Simulation summary

## B2 RuSc (Pm-3m, cubic)
GGA-PBEsol results
Poisson's ratio (Voigt–Reuss–Hill average): 0.335
longitudinal wave velocity of the polycrystalline aggregate: 5.542 km/s
aggregate shear-wave velocity VS: 2.761 km/s
Debye temperature from elastic wave velocities: 366.7 K

## PbMn2BaGe (Cmcm, orthorhombic)
GGA-PBEsol results
remark: not the ground state
Poisson's ratio (Voigt–Reuss–Hill average): 0.257
longitudinal wave velocity of the polycrystalline aggregate: 3.249 km/s
aggregate shear-wave velocity VS: 1.857 km/s
Debye temperature from elastic wave velocities: 214.4 K

## gallium tantalate (F-43m, cubic)
WC results
Poisson's ratio (Voigt–Reuss–Hill average): 0.412
longitudinal wave velocity of the polycrystalline aggregate: 5.757 km/s
aggregate shear-wave velocity VS: 2.225 km/s
Debye temperature from elastic wave velocities: 255.7 K

## Cu4CoNb (F-43m, cubic)
HSE06 hybrid DFT results
Poisson's ratio (Voigt–Reuss–Hill average): 0.366
longitudinal wave velocity of the polycrystalline aggregate: 5.242 km/s
aggregate shear-wave velocity VS: 2.412 km/s
Debye temperature from elastic wave velocities: 349.5 K

## PdTa3 (Pm-3n, cubic)
GGA-PBEsol results
Poisson's ratio (Voigt–Reuss–Hill average): 0.319
longitudinal wave velocity of the polycrystalline aggregate: 4.678 km/s
aggregate shear-wave velocity VS: 2.412 km/s
Debye temperature from elastic wave velocities: 313.1 K

## PbZr3Ca4O12 (Im-3m, cubic)
GGA-PBEsol results
Poisson's ratio (Voigt–Reuss–Hill average): 0.292
longitudinal wave velocity of the polycrystalline aggregate: 7.241 km/s
aggregate shear-wave velocity VS: 3.924 km/s
Debye temperature from elastic wave velocities: 541.3 K

## Ir3Mg (Cmmm)
GGA-PBEsol results
Poisson's ratio (Voigt–Reuss–Hill average): 0.280
longitudinal wave velocity of the polycrystalline aggregate: 5.126 km/s
aggregate shear-wave velocity VS: 2.835 km/s
Debye temperature from elastic wave velocities: 387.7 K

## NaAgS (F-43m)
GGA-PBEsol results
Poisson's ratio (Voigt–Reuss–Hill average): 0.321
longitudinal wave velocity of the polycrystalline aggregate: 4.141 km/s
aggregate shear-wave velocity VS: 2.126 km/s
Debye temperature from elastic wave velocities: 261.5 K

## Pd7Ca (Fm-3m, cubic)
SG4 results
Poisson's ratio (Voigt–Reuss–Hill average): 0.354
longitudinal wave velocity of the polycrystalline aggregate: 4.632 km/s
aggregate shear-wave velocity VS: 2.200 km/s
Debye temperature from elastic wave velocities: 296.4 K

## vacancy-ordered double perovskite Cs2TeBr6 (Fm-3m)
GGA-PBEsol results
Poisson's ratio (Voigt–Reuss–Hill average): 0.265
longitudinal wave velocity of the polycrystalline aggregate: 2.119 km/s
aggregate shear-wave velocity VS: 1.198 km/s
Debye temperature from elastic wave velocities: 120.5 K

## CuRuAlCo (I4/mmm, tetragonal)
GGA-PBEsol results
Poisson's ratio (Voigt–Reuss–Hill average): 0.342

## cubic boron arsenide (F-43m, cubic)
r2SCAN meta-GGA results
Poisson's ratio (Voigt–Reuss–Hill average): 0.136
longitudinal wave velocity of the polycrystalline aggregate: 7.908 km/s
aggregate shear-wave velocity VS: 5.134 km/s
Debye temperature from elastic wave velocities: 700.5 K
experimental value: Poisson's ratio = 0.22 (cubic), Debye temperature = 668 K (single crystal, calorimetric, low-temperature heat capacity)